First-principles data

Compound  Symmetry  Case  measured  Theory  Remark  Result
elemental silicon-II  -  neutral interstitial nitrogen (N_i), relative to the pure elements, supercell of 32 atoms  -  DFT-PBE  doubtful: it includes the strain energy of another functional's geometry  energy of formation 0.37 eV
ordered Cd0.5Hg0.5Se0.5Te0.5  No. 156  (11-20) facet, thickness t = 6.8 Å  -  DFT (LDA)  -  EA 4.53 eV
LaYSc2O6  No. 121  -  -  DFT-PBEsol  -  lattice constant a 5.597 angstrom; c-axis length 8.017 angstrom; density ρ 5.471 g/cm³; average nearest-neighbor distance ⟨dNN⟩ 2.117 angstrom; average distance between Sc and its 6 nearest neighbours 2.057 angstrom
ZnSnAsP  No. 9  (0 1 0) facet, thickness t = 4.1 Å  -  DFT (LDA)  -  EA 4.48 eV
GaBAl2As2Sb2  Cm  (010) surface, 10.0 Å film  -  DFT (LDA)  -  calculated band gap 0.68 eV
Ta3Al3C5  No. 8  -  -  RPBE  -  mean density of states in a window of roughly ±0.4 eV centred on EF 0.287 states/eV per atom
Fe2PtPd  No. 47  -  -  EAM (force field)  -  mean atomic volume 13.0 Å3/atom
NaZnF3  Pnma  -  a = 5.579, b = 7.765, c = 5.409 Å (293 K, diffraction, on the paper's own axes)  DFT-PBEsol  -  lattice constant a 5.600 angstrom; unit-cell parameter b 7.757 angstrom; c-axis length 5.404 angstrom; density ρ 4.113 g/cm³; average nearest-neighbor distance ⟨dNN⟩ 2.082 angstrom; shortest interatomic distance 2.030 angstrom